Simulation summary

compound & symmetry & experiment & theory & remark & formation energy per atom [eV per atom] \\
\hline
MgTiPt6 & P4/mmm & - & rMS-RPBEl & doubtful: it includes the strain energy of another functional's geometry & -0.82 \\
TiPt2Se5Te & Cm & - & PET-MAD-S 1.6 (machine-learned potential) & doubtful: it includes the strain energy of another functional's geometry & -0.65 \\
CsCl-type PdCu & - & formation enthalpy -25.3 kJ/mol & AM05 & doubtful: it includes the strain energy of another functional's geometry & -0.09 \\
CaPb2Nb3O9 & P-3m1 & - & r2SCAN & - & -2.49 \\
UPt2P2 & P4/nmm & - & MACE-MPA-0 (machine-learned potential) & - & -0.66 \\
NiPdSi & P4/nmm & - & PBEsol & - & -0.54 \\
BaPbTeO6 & P312 & - & PBEsol & - & -1.61 \\
LiH3NCl & P21 & LiH3NCl (phase not stated): formation enthalpy -121.1 kcal/mol, or -0.8752 eV/atom (single crystal) & LDA & doubtful: it includes the strain energy of another functional's geometry & -1.03 \\
Cr2TaMoC4 & Pmm2 & - & N12 & doubtful: it includes the strain energy of another functional's geometry & -0.06 \\
Fe2Ni & Immm & - & AM05 & doubtful: it includes the strain energy of another functional's geometry & 0.05 \\
ordered CdS0.8Te0.2 & I-4 & - & HSE06 & - & -0.69 \\
beta-mercury sulfide & F-43m & formation enthalpy -53.6 kJ/mol (black, cubic) & r2SCAN & doubtful & -0.19 \\